Simulation summary

- Nb5S8 (C2/m): r2SCAN+rVV10 (remark: the magnetic order is undecided) magnetic moment 0.03 μ_B/atom
- CaSi4O9 (100) surface (C2): DFT (r2SCAN) γ_surf 1.28 J m⁻²
- Sr2PtO3 (Imm2): hybrid DFT (HSE06) calculated minimum vertical gap between the valence and conduction bands 1.95 eV, calculated electronic band gap E_g with SOC included 1.74 eV
- Sc6Mg6ReAu11Sn12 (Pm): DFT (r2SCAN) formation enthalpy -0.57 eV/atom
- TaMo5HTe6I2 (10-11) surface (P3_1): DFT (r2SCAN) γ_surf 0.24 J m⁻²
- CsTiTa2S6 (0001) surface (P-62m), slab: large: RPBE DFT-RPBE adsorption energy E_ads of H 0.71 eV
- CdTe (Pnnm), substitutional Sb on the Te site: the study of a defect (r2SCAN+rVV10, against HSE06's band edges, with one trapped carrier's self-interaction removed) energy of formation of the defect with the Fermi energy at the gap centre, in the growth limit that favours it 0.58 eV
- Mg2Zn3Sb4O15 (P3c1): DFT (r2SCAN) modulus of rigidity 91 GPa, Young's modulus of elasticity 235 GPa
- ZnGa2SnN4 (Cmc2_1): DFT (r2SCAN) bulk elastic modulus 174 GPa
- PtGa (P213): DFT (r2SCAN) formation enthalpy -0.68 eV/atom; vs measured: formation enthalpy -0.594 eV per atom (give or take 0.024, by direct synthesis calorimetry)
- La6SnGe2S14 (P3): hybrid DFT (HSE06) calculated bandgap energy 1.46 eV
- Ca2AuC8 (R-3m): DFT (r2SCAN) magnetic moment 0.00 μ_B/atom